Calculated properties

Within hybrid DFT (HSE06), Cu5 Si1 Sn1 (P4/mmm) is found to have a calculated band gap of 0.00 eV.
Cu9 Mn2 Sb1 (P4/mmm) (under 1.5 GPa pressure) was studied in DFT (PBEsol), where its calculated band gap equals 0.00 eV.
Within DFT (r2SCAN), CrFe3PtNi (Pmm2) (at 2.5 GPa) (remark: doubtful) is found to have a calculated band gap of 0.00 eV.
SrCaY4O8 (Amm2) (+2.4% biaxial strain in the (001) plane, other dimensions held) was studied in mTASK, where its calculated band gap equals 5.27 eV.
Cr1 Mn1 Ni6 (P4/mmm) was studied in GAM, where its calculated band gap equals 0.00 eV.
Within DFT (PBEsol), B3 Mn2 (Cmcm) (spin-unpolarized) is found to have a calculated band gap of 0.00 eV.
Experimentally, unstrained ZnGeP2 (I-42d) has a band gap of 2.0 eV (single crystal, absorption edge and electroreflectance). Within vdW-DF2, chalcopyrite ZnGeP2 (I-42d) (-1% biaxial strain in the (110) plane) is found to have a calculated band gap of 0.51 eV.
Within hybrid DFT (HSE06), Hf1 Li1 Pd2 (Fm3̄m) (cell parameters taken from MgHfPd₂) is found to have a calculated band gap of 0.00 eV.
CaHfPb2O6 (F-43m) was studied in WC, where its calculated band gap equals 2.74 eV.
Within hybrid DFT (HSE06), Sn2BiScSe2S3 (Cm) is found to have a calculated band gap of 0.99 eV.
As2 Te5 (C2/m) (+2% (100) biaxial strain) was studied in vdW-DF2, where its calculated band gap equals 0.00 eV.
Within HSE12s, Ge1 Mg4 O8 Si1 (F4̄3m) is found to have a calculated band gap of 6.41 eV.